## hexagonal Sc2Fe3Ge (P6_3/mmc)
r2SCAN meta-GGA results
density: 6.11 g/cm³
energy above competing phases: 44 meV/atom
cohesive energy: 4.71 eV/atom
states at Fermi level: 0.18 per eV per atom

## orthorhombic V2O5 (vanadium(V) oxide) (Fdd2)
HSE06 hybrid DFT results
theoretical band gap: 4.2 eV
measured: V2O5 (Pmmn): band gap = 2.2 eV

## Au3InCl6 (R-3)
HSEsol results
volume: 27 Å³ per atom

## Cs3VCl6 (P21/c)
GGA-PBE results
density: 3.05 g/cm³
energy above competing phases: 22 meV/atom
cohesive energy: 3.37 eV/atom

## K3Cu8S8 (Imm2)
r2SCAN meta-GGA results
formation energy: -0.6 eV per atom

## rhombohedral Cs2Sn(OH)6 (R-3)
r2SCAN+rVV10 results
density: 4.30 g/cm³
cohesive energy: 3.88 eV/atom

## CsNiCl3-type rubidium cobalt trichloride
r2SCAN+U results
volume: 26 Å³ per atom

## rhombohedral RbVF6 (R-3), NSP calculation
r2SCAN meta-GGA results
formation energy: -3.1 eV per atom

## tetragonal LaSbSe (P4/nmm)
r2SCAN+rVV10 results
volume: 28 Å³ per atom

## KLiMg2Bi2 (P-3m1)
r2SCAN meta-GGA results
density: 4.80 g/cm³
energy above competing phases: 44 meV/atom
cohesive energy: 2.28 eV/atom

## triclinic Cr2F5 (chromium(II,III) fluoride) (P-1)
r2SCAN meta-GGA results
volume: 14 Å³ per atom
measured: Cr2F5 (C2/c): volume = 12.85 Å³/atom (diffraction)

## tetragonal URh2Si2 (P4/nmm)
r2SCAN meta-GGA results
density: 9.99 g/cm³
energy above competing phases: 54 meV/atom
cohesive energy: 6.06 eV/atom
states at Fermi level: 0.66 per eV per atom

## (NH4)2B4O7·H2O (Fdd2)
r2SCAN+rVV10 results
formation energy: -1.5 eV per atom

## rhombohedral Fe3Ni3Ge2 (R3m)
r2SCAN meta-GGA results
remark: the magnetic order is undecided
largest atomic moment: 3.03 μB
magnetisation: 0.00 T
size of the spin polarisation at Fermi level: 0.0 %
lead of parallel spins over the best other order: -2 meV per magnetic atom

## orthorhombic Tl2SrO2F4 (Ccce)
r2SCAN meta-GGA results
volume: 15 Å³ per atom

## La2Cd7Bi7 (Cm)
r2SCAN meta-GGA results
volume: 33 Å³ per atom

## trigonal Ba2AuN (P-3m1)
HSE06 hybrid DFT results
theoretical band gap: 0.9 eV

## Zr3H2 (P-3m1)
a learned potential, which relaxed it where DFT didn't results
volume, as a learned potential alone relaxes it: 14.99 Å³ per atom
formation energy, as a learned potential alone relaxes it: -0.278 eV per atom
energy above rivals, as a learned potential alone relaxes it: 91 meV per atom

## rhombohedral Re3SbS3 (R-3)
r2SCAN meta-GGA results
formation energy: -0.4 eV per atom

## cubic LiBeSb (F-43m)
r2SCAN meta-GGA results
formation energy: -0.2 eV per atom

## monoclinic ThCH (C2/m)
r2SCAN meta-GGA results
volume: 15 Å³ per atom

## tetragonal K2MoBr4F2 (I4/mmm)
HSE06 hybrid DFT results
theoretical least direct gap: 1.80 eV

## orthorhombic Mn2NiPt (Pmmm)
r2SCAN meta-GGA results
theoretical band gap: 0.0 eV

## Ca3Mn2Ni7 (R-3m)
r2SCAN meta-GGA results
volume: 15 Å³ per atom

## K3VSe4 (Pnma)
r2SCAN+rVV10 results
bulk modulus: 20 GPa

## orthorhombic RbPt2HgTl (Pmmm)
r2SCAN meta-GGA results
formation energy: -0.1 eV per atom

## orthorhombic BiFeO4 (P2_12_12)
r2SCAN+U results
theoretical least direct gap: 0.90 eV

## orthorhombic Cr3C2 (chrome carbide) (Cmcm)
GGA-PBE results
density: 6.69 g/cm³
cohesive energy: 5.70 eV/atom
states at Fermi level: 0.71 per eV per atom
measured: Cr3C2 (Pnma): cohesive energy = 5.59 eV per atom (from measured formation heat and elemental cohesive energies); Cr3C2 (orthorhombic, Pnma): density = 6.68 g/cm³ (X-ray density)

## LaSc(BO3)2 (P-31c)
GGA-PBE results
volume: 12 Å³ per atom

## hexagonal IrSeI (P6_3mc)
r2SCAN+rVV10 results
net magnetic moment: 0.0 μB per atom

## hexagonal Ca3Ag4Pb2 (P-6m2)
r2SCAN meta-GGA results
volume: 25 Å³ per atom

## rhombohedral Na2RuNbO6 (R-3)
r2SCAN+rVV10 results
volume: 12 Å³ per atom